Computed values

| formula | symmetry | case | functional | remark | computed smallest direct gap [eV] | lab value |
|---|---|---|---|---|---|---|
| Sc2Ge2Te5 | P-3m1 | - | GLLB-SC | - | 1.203 | - |
| β-GaS | - | starting from the P63/mmc structure | HSE06@PBE | - | 2.556 | smallest direct gap = 2.83 eV (single crystal, 298 K, peak position, possibly excitonic, reflection peak) |
| Rb3GaP2 | C2/c, #15 | - | DFT-PBE | - | 1.218 | - |
| ordered In0.2Al0.8Sb | R3m, #160 | pressure: 3 GPa | PBE0 | - | 2.299 | - |
| wurtzite GaP | P63mc, #186 | shear strain of +1.8% between the [0001] and [11-20] directions | DFT-PBEsol | - | 1.276 | GaP (P63mc): band gap = 2.19 eV (nanostructure, film, 10 K, photoluminescence excitation) |
| Ba2TiPbO6 | I4/m | on the lattice of Ba2ZrPbO6 | DFT-HSE06 | - | 2.259 | - |
| Hg2ZnTe3 | Imm2, #44 | - | DFT-r2SCAN | doubtful: the gap is so narrow that the bands may be crossed or inverted | 0.128 | - |
| ordered Si2.25Ge0.75N4 | P1, #1 | -1% biaxial strain parallel to (100) | HSE06@PBE | - | 5.551 | - |
| SnSSe | - | sheet, -1.2% biaxial strain in its plane | DFT-HSE06 | - | 2.216 | - |
| zinc-blende InP | F-43m | - | PBE0 | - | 1.988 | band gap = 1.35 eV (cubic (-43m)) |
| KLiNb2O6 | R32, #155 | - | TPSS | - | 2.009 | - |
| In3GaAl2N6 | P3m1 | -3% uniaxial strain along [0001] | HSE06@PBE | - | 1.377 | - |
| AlH3 | Pnnm, #58 | - | HSE06@PBE | - | 4.452 | AlH3 (R-3c): optical gap = 3.72 eV (powder, UV-vis diffuse reflectance absorption edge) |
| InS | - | two-dimensional (2D) nanosheet, biaxial in-plane strain ε = +1% | DFT (LDA) | - | 2.217 | - |
| TiAsCl | P3m1, #156 | +3% biaxial strain parallel to (0001) | GW (G0W0@PBE) | - | 1.591 | - |
| ordered Zr0.75Ti0.25S2 | Amm2, #38 | pressure: 1.5 GPa | optB88-vdW | - | 0.516 | - |
| Ga4ScAlN6 | Cm, #8 | - | DFT (LDA) | - | 2.367 | - |
| CdZn3S2Te2 | P-4m2, #115 | - | DFT-r2SCAN | - | 1.268 | - |
| ordered Hf0.25Zr0.75O2 | Amm2, #38 | +0.5% biaxial strain parallel to (010) | rSCAN | - | 4.729 | - |
| ordered AlSb0.25P0.75 | P-43m, #215 | lattice parameters set to Al4AsP3 values | GW (G0W0@PBE) | - | 1.041 | - |
| Al6P4AsSb | Cm, #8 | - | PBE0 | - | 2.189 | - |
| MgHg2Te3 | I-4m2 | -1.6% uniaxial strain along [110] | DFT-PBE | doubtful: the gap is so narrow that the bands may be crossed or inverted | 0.124 | - |
| SrTiO3 | R3m, #160 | - | B3LYP | - | 4.123 | SrTiO3 (cubic perovskite): smallest direct gap = 3.75 eV (298 K, Gamma-Gamma) |
| ordered Sn0.5Ge0.5O2 | Cmmm, #65 | uniaxially strained by +1.5% along [100] | HSE06@PBE | - | 2.246 | - |
| sinoite (Si2N2O) | - | - | B3LYP | - | 6.922 | - |
| wurtzite BAs | - | +1% biaxial strain parallel to (0001) | GW (G0W0@PBE) | - | 2.589 | unstrained BAs (F-43m): smallest direct gap = 4.12 eV (298 K, ellipsometry) |
| In3AlN4 | R3m | -3% biaxial strain in the (10-10) plane, other dimensions held | r2SCAN+D3(BJ) | - | 0.589 | - |
| ordered ZnS0.75Te0.25 | Cm, #8 | pressure: 6 GPa | PBE+D3(BJ) | - | 1.005 | - |
| CsSrBr3 | P1, #1 | pressure: 2 GPa | DFT-PBE | - | 4.601 | - |
| SnMgO2 | - | two-dimensional (2D) nanosheet | DFT-PBE | - | 2.316 | - |
| zinc blende GaAs | F-43m, #216 | shear strain of +4.5% between the [110] and [001] directions | HSE06@PBE | - | 1.014 | unstrained GaAs (cubic, F-43m): band gap = 1.42 eV (direct) |
| Al5InGa2Sb2As6 | Pm, #6 | - | HSEsol | - | 1.373 | - |